Within revPBE0, AgMgCsSe$_2$ [C2/m] is found to have a calculated largest gap near E$_F$ of 3.943 eV and a calculated highest occupied to lowest unoccupied eigenvalue gap of 3.943 eV.

A F atom occupying a Cl lattice site in Cu$_2$Te$_2$O$_5$Cl$_2$ [P$\bar{4}$] (1-in-8 replacement) was studied in HSEsol (remark: not the ground state), where its calculated largest gap near E$_F$ equals 3.041 eV, its calculated highest occupied to lowest unoccupied eigenvalue gap equals 3.041 eV, its net spin magnetic moment per cell equals 8 μ_B and its maximum atom-resolved spin moment equals 0.764 μ_B.

Within HSE, a Fe atom occupying an In lattice site (site 1 of 8) in ordered InP$_{0.5}$As$_{0.5}$ [Cm] (1-in-16 replacement) (remark: doubtful) is found to have a calculated largest gap near E$_F$ of 0.551 eV.

Within DSH, a Co atom occupying a Si lattice site in SiN$_2$ [Pa$\bar{3}$] (1-in-16 replacement) (remark: doubtful) is found to have a calculated largest gap near E$_F$ of 3.405 eV.

BaCaZnTe3 [Cmcm] was studied in MS-PBEl, where its calculated largest gap near E$_F$ equals 1.651 eV and its calculated highest occupied to lowest unoccupied eigenvalue gap equals 1.651 eV.

In the lab, undoped AlN (2H, P63mc) shows a band gap of 6.2 eV (300 K). A C atom occupying a N lattice site (site 2 of 5) in AlN [R3m] (1-in-35 replacement) was studied in HSE, where its calculated largest gap near E$_F$ equals 2.955 eV, its calculated highest occupied to lowest unoccupied eigenvalue gap equals 1.593 eV, its net spin magnetic moment per cell equals 1 μ_B and its maximum atom-resolved spin moment equals 0.435 μ_B.

When Si0.5Ge0.5 (alloy, amorphous) is measured, the optical gap is 1.45 eV (film, hydrogenated a-Si,Ge:H, about 50 at.% Ge, glow discharge, Tauc plot). SiGe [Pnnm] was studied in HSE, where its calculated largest gap near E$_F$ equals 1.117 eV and its calculated highest occupied to lowest unoccupied eigenvalue gap equals 1.117 eV.

Within HSE12, a Se atom occupying a S lattice site in monazite-type CaSO$_4$ (1-in-4 replacement) is found to have a calculated largest gap near E$_F$ of 7.248 eV and a calculated highest occupied to lowest unoccupied eigenvalue gap of 7.248 eV.

Experiment gives undoped CdAg2SiS4 (Pmn21) a band gap of 2.56 eV (powder, diffuse reflectance). A Ge atom occupying a Si lattice site in wurtz-stannite CdAg$_2$SiS$_4$ (1-in-4 replacement) was studied in HSE, where its calculated largest gap near E$_F$ equals 2.105 eV and its calculated highest occupied to lowest unoccupied eigenvalue gap equals 2.105 eV.

When undoped CrSiTe3 (layered rhombohedral R-3) is measured, the band gap is 0.4 eV (single crystal, 300 K, UV-visible absorption). Ge substituting for Si in CrSiTe3 [R-3] (1 in 6) was studied in rev-vdW-DF2, where its calculated largest gap near E$_F$ equals 0.302 eV and its calculated highest occupied to lowest unoccupied eigenvalue gap equals 0.302 eV.

Ag substituting for Cd in CdAlSbTe [R3m] (1 in 7) was studied in HSE, where its calculated largest gap near E$_F$ equals 1.607 eV and its calculated highest occupied to lowest unoccupied eigenvalue gap equals 0.000 eV.

A neutral Se vacancy (site 5 of 7) in Cd7HgSe7Te [P3m1] (48-atom cell) was studied in HSE, where its calculated largest gap near E$_F$ equals 0.764 eV and its calculated highest occupied to lowest unoccupied eigenvalue gap equals 0.764 eV.